## monoclinic ZrSSe (P2$_{1}$/m, #11), (100)-plane biaxial strain: +1.5%, cell clamped out of plane
rVV10 results
remark: without LO-TO splitting
ω$_{max}$(Γ): 293 cm^-1

## tetragonal MgCdGe$_{2}$As$_{4}$ (I$\bar{4}$, #82), at 3 GPa
r2SCAN meta-GGA results
remark: without LO-TO splitting
ω$_{max}$(Γ): 316 cm^-1

## tetragonal YAlIn$_{2}$N$_{4}$ (P$\bar{4}$2m, #111)
PET-OMat-S (machine-learned potential) results
remark: without LO-TO splitting
ω$_{max}$(Γ): 620 cm^-1

## orthorhombic LuSBr (Pmmn, #59)
r2SCAN+rVV10 results
remark: without LO-TO splitting
ω$_{max}$(Γ): 327 cm^-1

## orthorhombic SiO$_{2}$ (C222$_{1}$, #20), at 2 GPa
r2SCAN meta-GGA results
remark: without LO-TO splitting
ω$_{max}$(Γ): 1271 cm^-1
lab value: SiO2 (rutile (stishovite), P42/mnm) at ambient pressure: highest zone-centre phonon 967 cm⁻¹ (Raman scattering)

## BiTeF (P63mc), +1% biaxial strain in the (0001) plane
PBE0-1/3+SOC results
remark: without LO-TO splitting
ω$_{max}$(Γ): 213 cm^-1

## tetragonal Hf$_{2}$TiC$_{3}$ (I4/mmm, #139)
GGA-PBEsol results
remark: without LO-TO splitting
ω$_{max}$(Γ): 703 cm^-1

## monoclinic Ba$_{3}$Sr$_{2}$SnS$_{6}$ (C2, #5)
MACE-MPA-0 (machine-learned potential) results
remark: without LO-TO splitting
ω$_{max}$(Γ): 232 cm^-1